{"formula": "hexagonal In9Co2Cs", "sg": "P6/mmm", "xc": "r²SCAN", "E_f [eV/atom]": -0.11}
{"formula": "rhombohedral WLaBaCsO6", "sg": "R3", "xc": "r²SCAN", "calculated Eg [eV]": 3.07}
{"formula": "SrLu2O4", "sg": "Fd-3m", "xc": "r²SCAN+U", "E_f [eV/atom]": -3.68}
{"formula": "orthorhombic CoO2", "sg": "Pnnm", "xc": "r²SCAN+U", "shear elastic modulus [GPa]": 152, "Young's modulus E [GPa]": 378}
{"formula": "tetragonal Nb3Ba2CsO10", "sg": "P4/mmm", "xc": "evGW0 from r²SCAN", "lowest direct quasiparticle bandgap at the evGW₀ level [eV]": 3.75}
{"formula": "UPS", "sg": "I4/mmm", "measured": "UPS (P4/nmm): volume = 19.34 Å³/atom (diffraction)", "xc": "r²SCAN+rVV10", "average volume per atom [Å^3/atom]": 19.7}
{"formula": "cubic BiY", "sg": "Pm-3m", "measured": "BiY (NaCl type, Fm-3m): formation enthalpy = -44 kcal/mol", "xc": "r²SCAN", "E_f [eV/atom]": -0.73}
{"formula": "hexagonal GaLi", "sg": "P63/mmc", "xc": "r²SCAN", "incompressibility [GPa]": 42}
{"formula": "Sc2Zr6In", "sg": "P3m1", "xc": "r²SCAN", "crystal density [g/cm3]": 5.98, "cohesive energy per atom [eV/atom]": 5.05, "DOS at the Fermi level [per eV per atom]": 0.84}
{"formula": "Si2O3(SO4)", "sg": "C2", "xc": "GGA-PBE", "E_f [eV/atom]": -2.09}
{"formula": "orthorhombic NiYSi3", "sg": "Cmmm", "xc": "r²SCAN", "contribution of silicon p states to the DOS at the Fermi energy [per eV per atom of any kind]": 0.087}
{"formula": "monoclinic ThSO4F2", "sg": "C2/c", "xc": "r²SCAN", "net spin moment [μB per atom]": 0.00}
{"formula": "orthorhombic CdNaSb", "sg": "Pnma", "xc": "GGA-PBE", "calculated Eg [eV]": 0.00}
{"formula": "cubic Ni8Mn3Sb5", "sg": "Pm-3m", "xc": "r²SCAN", "E_f [eV/atom]": -0.05}
{"formula": "BaThAs2", "sg": "R-3m", "xc": "HSE06", "calculated lowest direct bandgap [eV]": 0.95}
{"formula": "monoclinic Bi7Au2U", "sg": "C2/m", "xc": "r²SCAN", "E_f [eV/atom]": -0.11}
{"formula": "tetragonal TaAg2NaS4", "sg": "I-42m", "xc": "r²SCAN+rVV10", "crystal density [g/cm3]": 4.71, "ΔE vs. competing phases [meV per atom]": 25, "cohesive energy per atom [eV/atom]": 4.30}
{"formula": "orthorhombic Pt2Co5V", "sg": "Amm2", "xc": "r²SCAN", "crystal density [g/cm3]": 12.48, "ΔE vs. competing phases [meV per atom]": 35, "cohesive energy per atom [eV/atom]": 5.15, "DOS at the Fermi level [per eV per atom]": 0.46}
{"formula": "rhombohedral Ni12GeSi6", "sg": "R-3m", "xc": "GGA-PBE", "average volume per atom [Å^3/atom]": 12.6}
{"formula": "Ni3TlPbS2", "sg": "R-3m", "xc": "r²SCAN+rVV10", "crystal density [g/cm3]": 9.07, "ΔE vs. competing phases [meV per atom]": -1, "cohesive energy per atom [eV/atom]": 4.13, "DOS at the Fermi level [per eV per atom]": 0.53}
{"formula": "CaZnSb", "sg": "P-6m2", "xc": "r²SCAN", "average volume per atom [Å^3/atom]": 25.1}
{"formula": "tetragonal Tl2Pd2Sr", "sg": "I4/mmm", "xc": "r²SCAN", "E_f [eV/atom]": -0.41}
{"formula": "monoclinic MnNa2Cl5", "sg": "C2/m", "xc": "r²SCAN+U", "net spin moment [μB per atom]": 0.00}
{"formula": "tetragonal MoMnS4", "sg": "I-4", "xc": "GGA-PBE", "crystal density [g/cm3]": 2.90, "ΔE vs. competing phases [meV per atom]": 330, "cohesive energy per atom [eV/atom]": 4.15}